Computed values

Crystal & Space group & System & lab value & Theory & Remark & Result \\
\hline
rock-salt PbTe & Fm-3m & - & band gap 0.29 eV (powder, diffuse reflectance) & GW (G0W0@PBE) & - & calculated band-gap energy 1.08 eV \\
Pd$_{3}$Ag$_{2}$CuSn$_{2}$ & Pmm2 & Sn-site As (As$_\text{Sn}$) (site 1 of 2), 12.5% As substitution & - & r2SCAN & - & average DOS within approximately ±0.4 eV of the Fermi level 0.371 states/eV per atom \\
rock-salt CsCl & Fm-3m & (001) face, 6.9-Å-thick slab & bulk CsCl (CsCl type, Pm-3m): band gap 8.3 eV (mostly low-temperature values) & PBEsol & - & calculated minimum direct band gap 4.763 eV \\
AlSiGeTaO$_{8}$ & I-4m2 & - & - & PBE & - & electron effective mass 0.97 m_e \\
CsRbGeF$_{6}$ & F-43m & (110) face, 6.4-Å-thick slab & - & PBE & - & ionisation energy 8.03 eV \\
ordered ZnS$_{0.5}$Se$_{0.5}$ & R3m & - & - & Stillinger-Weber (force field) & - & volume 21.4 Å^3/atom \\
Na2Ta4O11 & R-3c & - & a = 6.208, c = 36.659 Å (hexagonal) & r2SCAN & - & lattice parameter a 6.222 Å; unit cell dimension c 36.73 Å \\
Pt3NiGeSi3 & Pm & neutral Si-on-Ge antisite, 32-atom cell, from the pure elements & - & vdW-DF-cx & doubtful: it includes the strain energy of another functional's geometry & formation enthalpy -0.50 eV \\
Ti$_{2}$CoNiSi$_{8}$ & Cmmm & Ti-site Sc (Sc$_\text{Ti}$), 1-in-4 replacement & - & PBE & - & energy of substitution 0.19 eV \\
BiSbSeTe$_{2}$ & R3m & Te-site I (I$_\text{Te}$) (next to 3 Bi), +1.5% equibiaxial strain parallel to (0001), I doping level 7.14% & - & PBE+D3(BJ) & - & lattice parameter a 4.306 Å; unit cell dimension c 29.06 Å; ⟨d⟩ from the doped site to its 3 NNs 3.220 Å; lattice volume change on a per-atom basis 0.103 % \\
ordered Ge$_{0.7}$Si$_{0.3}$ & Cm & Ge-site Sb (Sb$_\text{Ge}$) (site 1 of 7), 1-in-21 replacement & - & GFN1-xTB (tight binding) & - & calculated highest occupied to lowest unoccupied eigenvalue gap 0.000 eV \\
rhombohedral Bi$_{2}$SnMg & R3m & neutral Mg$_\text{Sn}$, 28 atoms per supercell, pure elements as reference & - & PBE+D3(BJ) & doubtful: it includes the strain energy of another functional's geometry & formation enthalpy 0.32 eV \\
WC-type MoN & P-6m2 & (11-20) face, 8.5-Å-thick slab & MoN (phase not stated): work function 5.33 eV (capacitor top electrode material) & rev-vdW-DF2 & - & E$_{vac}$ − E$_{F}$ 4.40 eV \\
TiMoS2Te2 & P3m1 & Sn substituting for Ti, 1 in 4 & - & LDA & doubtful: it includes the strain energy of another functional's geometry & energy of substitution 3.57 eV \\
MoS$_{2}$ & - & neutral Mo-site vacancy (V$_\text{Mo}$) in a sheet, supercell of 36 atoms & - & LAK & - & conduction band minimum below the vacuum level 5.63 eV \\
Ba$_{4}$Zr$_{2}$SnPbO$_{12}$ & I4/mmm & - & - & PBEsol & - & crystallographic density D$_{x}$ 7.056 g/cm³; nearest-neighbor distance averaged over all atoms 2.250 Å; lattice parameter a 5.940 Å; unit cell dimension c 16.67 Å; average bond length from Sn to its 6 closest atoms 2.057 Å; average bond length from Pb to its 6 closest atoms 2.142 Å \\